| formula | symmetry | case | functional | remark | result | measured |
|---|---|---|---|---|---|---|
| Cu3Au-type AuAg$_3$ | - | - | revPBE+D3(BJ) | - | density of states within about 0.2 eV of the Fermi level 0.252 states/eV per atom; shear modulus (Hill average) 43.31 GPa; Young's modulus (Hill average) 117.5 GPa; elastic constant C11 167.7 GPa; elastic constant C12 121.0 GPa; elastic constant C44 65.39 GPa | - |
| GaAl2N3 | P63mc | - | DFT-HSE06 | - | calculated band gap 4.34 eV | GaAl2N3 (alloy, P63mc): band gap = 4.87 eV (film, optical transmittance and reflectance) |
| Pb2SSe | - | sheet, +1% uniaxial strain along a shortest lattice vector | DFT (LDA) | - | calculated smallest direct gap 1.170 eV | - |
| AgCu$_3$Ni$_2$Sn$_2$ | Amm2, no. 38 | at 8 GPa | DFT (LDA) | - | calculated band gap 0.00 eV | - |
| Pb$_2$FeNbO$_6$ | Pmm2, no. 25 | spins alternating (010) planes | DFT-r2SCAN | doubtful: it includes the strain energy of another functional's geometry | energy relative to the ferromagnetic start -126.4 meV per Fe atom | - |
| NiO | Fm$\bar{3}$m, no. 225 | -0.8% biaxial strain in the (110) plane | DFT-r2SCAN | not the ground state | largest spin moment on one atom 1.695 μB | NiO (Fm-3m): ordered moment = 1.94 μB (for Ni, at 2 K, by neutron diffraction, on a powder) |
| Li2TaNbO6 | R3 | -2% biaxial strain in the (0001) plane | HSE06@PBE | - | calculated band gap 5.49 eV | - |
| B3 AlAs | - | - | AM05 | - | calculated smallest direct gap 2.007 eV | smallest direct gap = 3.1 eV |
| WVN$_2$ | Pmm2, no. 25 | - | DFT-r2SCAN | - | density 11.56 g/cm³; mean distance to the nearest neighbour 2.119 Å; lattice constant a 2.761 Å; lattice constant b 2.817 Å; lattice constant c 4.853 Å; mean distance from the W site to its 6 nearest neighbours 2.144 Å | - |
| SnSSe | P63mc | +0.8% biaxial strain in the (0001) plane | GW (G0W0@PBE) | - | calculated smallest direct gap 1.469 eV | - |
| wurtzite AlP | - | -1.2% biaxial strain in the (11-20) plane | DFT-r2SCAN | - | lowest optical phonon at the zone centre (negative if imaginary) 108.1 cm⁻¹ | - |
| La$_3$NbO$_7$ | Cmcm, no. 63 | +1% biaxial strain in the (001) plane | DFT-HSE06 | - | calculated band gap 4.27 eV | unstrained La3NbO7 (phase not stated): band gap = 3.9 eV (powder) |
| ordered In$_{0.5}$Ga$_{0.5}$S | - | 2D sheet | DFT-HSE06 | - | calculated band gap 3.09 eV | - |
| SnGe$_2$Se$_3$ | C2/m, no. 12 | +1.5% biaxial strain in the (010) plane | DFT-PBE | - | volume 25.0 Å³ per atom | - |
| ordered BaHg$_{0.5}$Zn$_{0.5}$O$_2$ | P2, no. 3 | +1.5% biaxial strain in the (100) plane | DFT-PBE | - | volume 19.3 Å³ per atom | - |
| YLuTa$_2$O$_8$ | P2, no. 3 | +3% uniaxial strain along [100], other dimensions held | DFT-PBE | - | calculated band gap 4.03 eV | - |
| MgZnO2 | P3m1 | P3m1 order with 33% unlike pairs | rigid-ion Morse (force field) | - | volume 11.8 Å³ per atom | - |
| BaAu5 | P6/mmm | +3% uniaxial strain along [1-100] | DFT-PBEsol | - | volume 21.5 Å³ per atom | unstrained BaAu5 (P6/mmm): volume = 21.23 Å³/atom (diffraction) |
| InGa$_2$N$_3$ | R3, no. 146 | +2.4% biaxial strain in the (0001) plane | DFT-PBE | - | volume 13.6 Å³ per atom | - |
| GaIn$_2$BN$_4$ | Pmm2, no. 25 | - | rev-vdW-DF2 | - | volume 15.2 Å³ per atom | - |
| ZrAl | P4/mmm, no. 123 | - | DFT-PBEsol | - | density of states within about 0.2 eV of the Fermi level 0.751 states/eV per atom; mean Fermi velocity 4.903 10⁵ m/s; shear modulus (Hill average) 57.98 GPa; Young's modulus (Hill average) 148.0 GPa; elastic constant C11 168.8 GPa; elastic constant C12 83.06 GPa | - |
| MgZnGeSb2 | P-6m2 | at 1.5 GPa | DFT-r2SCAN | - | change in volume -3.442 % | - |
| ordered Sn$_{0.0625}$Ge$_{0.0625}$Si$_{0.875}$ | P$\bar{4}$2m, no. 111 | - | GFN1-xTB (tight binding) | - | volume 22.6 Å³ per atom | - |
| ordered SrTi$_{0.5}$Zr$_{0.5}$O$_3$ | P4/mmm, no. 123 | - | DFT-PBE | doubtful | hole mass (harmonic mean over directions) 1.315 m_e | - |
| ordered KCl$_{0.75}$Br$_{0.25}$ | Pmmm, no. 47 | +2.4% biaxial strain in the (010) plane | DFT-PBE | - | hole mass (harmonic mean over directions) 1.011 m_e | - |
| Ti2Mo2CN | I-4m2 | at 3 GPa | DFT-r2SCAN | - | lattice constant a 4.230 Å; lattice constant c 8.370 Å; density 6.956 g/cm³; mean distance to the nearest neighbour 2.018 Å; shortest distance from Ti to its first shell of neighbours 2.042 Å; longest distance from Ti to its first shell of neighbours 2.115 Å | - |
| NbSe$_2$ | - | 2D sheet | SCAN | - | density of states within about 0.2 eV of the Fermi level 0.912 states/eV per atom | - |
| TaWMo2Se8 | Cm | +2.25% uniaxial strain along [001], other dimensions held | PBE+D3(BJ) | doubtful | density of states within about 0.4 eV of the Fermi level 0.266 states/eV per atom | - |
| Co2Ni2Ru | R-3m | - | PET-OMat-S (machine-learned potential) | not the ground state; without LO-TO splitting | top optical phonon 279 cm⁻¹ | - |
| Pb$_2$SnTiO$_6$ | Amm2, no. 38 | - | DFT-PBEsol | - | density 8.585 g/cm³; mean distance to the nearest neighbour 2.041 Å; lattice constant a 3.990 Å; lattice constant b 7.956 Å; lattice constant c 8.250 Å; mean distance from the Sn site to its 6 nearest neighbours 2.058 Å | - |
| ordered CaCl$_{1.5}$Br$_{0.5}$ | P3m1, no. 156 | - | PBE+D3(BJ) | - | energy of formation -2.49 eV per atom | - |
| CdSnSSe | P4/mmm, no. 123 | at 1 GPa | SevenNet-0 (machine-learned potential) | - | volume 23.9 Å³ per atom | - |